HISS+SOC run on TaP [I41md] finished: calculated bandgap energy = 0.00 eV [lab value: band gap 0 eV (metallic, no gap)]
WC run on NiAs-type BaO, (112̄0) in-plane biaxial strain of -0.8% finished: calculated bandgap energy = 2.34 eV [lab value: unstrained BaO (Fm-3m): band gap 3.9 eV]
GAM run on tetragonal V₄Nb₅ [No. 139] finished: calculated bandgap energy = 0.00 eV
r2SCAN+D4 run on monoclinic C₅H₈N₄O₄ [No. 9], under 2 GPa pressure finished: calculated bandgap energy = 3.65 eV
DFT-HSE06 run on In2AlSb2As [Cm] finished: calculated bandgap energy = 0.76 eV
HISS run on tetragonal Hf₅Fe₄Ga [No. 123] finished: calculated bandgap energy = 0.00 eV
DFT-HSE06 run on monoclinic Hf₂S₂SeTe [No. 8], ordered, space group Cm, 30% unlike pairs (remark: doubtful: a label or description may not fit the structure that was computed) finished: calculated bandgap energy = 0.52 eV
DFT-HSE06 run on CdRhH6 [R-3] finished: calculated bandgap energy = 0.00 eV
DFT-r2SCAN run on scheelite LuVO₄ finished: calculated bandgap energy = 2.90 eV [lab value: LuVO4 (I41/amd): band gap 3.87 eV (luminescence excitation spectra)]
SCAN+rVV10 run on rhombohedral SrCu [No. 166], (0001) in-plane biaxial strain of -0.75% finished: calculated bandgap energy = 0.00 eV
DFT-PBEsol run on tetragonal Al₂Te₃ [No. 109], uniaxial [110] strain of +2.4% finished: calculated bandgap energy = 1.50 eV [lab value: unstrained Al2Te3 (hexagonal, P63mc): band gap 2.3 eV]
SCC-DFTB+LJ (tight binding) run on triclinic C₁₈H₁₂N₄ [No. 2], under 0.5 GPa pressure finished: calculated bandgap energy = 2.02 eV
B3LYP run on monoclinic Sn₃O₄ [No. 14], uniaxial [001] strain of -0.75% finished: calculated bandgap energy = 3.08 eV [lab value: Sn3O4 (P21/c): band gap 2.61 eV (nanostructure, diffuse reflectance)]
rev-vdW-DF2 run on tetragonal AuAlO₂ [No. 122] finished: calculated bandgap energy = 0.00 eV
EV93 run on rhombohedral HgMg₂S₂Se [No. 160] finished: calculated bandgap energy = 1.29 eV
DFT-PBEsol run on orthorhombic BaCa₃S₄ [No. 65], Imma ordered phase finished: calculated bandgap energy = 1.97 eV
DD-r2SCANH run on Sn2LaTaO6 [R-3] finished: calculated bandgap energy = 4.07 eV
DD-r2SCANH run on Ca3PClBr2 [P4/mmm] finished: calculated bandgap energy = 3.25 eV
PBEsol+D3(BJ) run on triclinic Zn₅HgS₆ [No. 1] finished: calculated bandgap energy = 1.19 eV
rVV10 run on trigonal Sn₂TiS₂Se₄ [No. 156] finished: calculated bandgap energy = 0.00 eV
vdW-DF-C09 run on rhombohedral Hf₂TaMn₃ [No. 166] finished: calculated bandgap energy = 0.00 eV
DFT-PBEsol run on tetragonal Cs₂HfClBr₅ [No. 107] finished: calculated bandgap energy = 3.12 eV
DFT-HSE06 run on CdMg2ZnS4 [P3m1] finished: calculated bandgap energy = 3.03 eV
DFT-HSE06 run on orthorhombic ScGa₂YN₄ [No. 25] finished: calculated bandgap energy = 2.45 eV
DFT-HSE06 run on orthorhombic AuGe₄ [No. 68], (010) in-plane biaxial strain of +2.4% finished: calculated bandgap energy = 0.00 eV
AM05 run on tetragonal Cu₂CdTiTe₄ [No. 121] finished: calculated bandgap energy = 0.32 eV
DFT-HSE06 run on cubic FeSi₂ [No. 225], [110]–[001] shear strain: +4.5% finished: calculated bandgap energy = 0.00 eV [lab value: unstrained FeSi2 (β, Cmce): band gap 0.85 eV (direct, approximate)]
DFT-HSE06 run on CrCoPt6 [P4mm], -1% biaxial strain in the (001) plane finished: calculated bandgap energy = 0.00 eV
DFT-HSE06 run on cubic ZrAuIn [No. 215] finished: calculated bandgap energy = 0.00 eV
optB86b-vdW run on MnPtSe3S [Pm], spins parallel finished: calculated bandgap energy = 0.00 eV
HSE06@PBE run on orthorhombic NaSbO₃ [No. 63], uniaxial [010] strain of +1% finished: calculated bandgap energy = 2.45 eV [lab value: unstrained NaSbO3 (ilmenite, R-3): band gap 3.6 eV]
vdW-DF3-opt1 run on Bi2In2Te3S3 [Pm] finished: calculated bandgap energy = 0.44 eV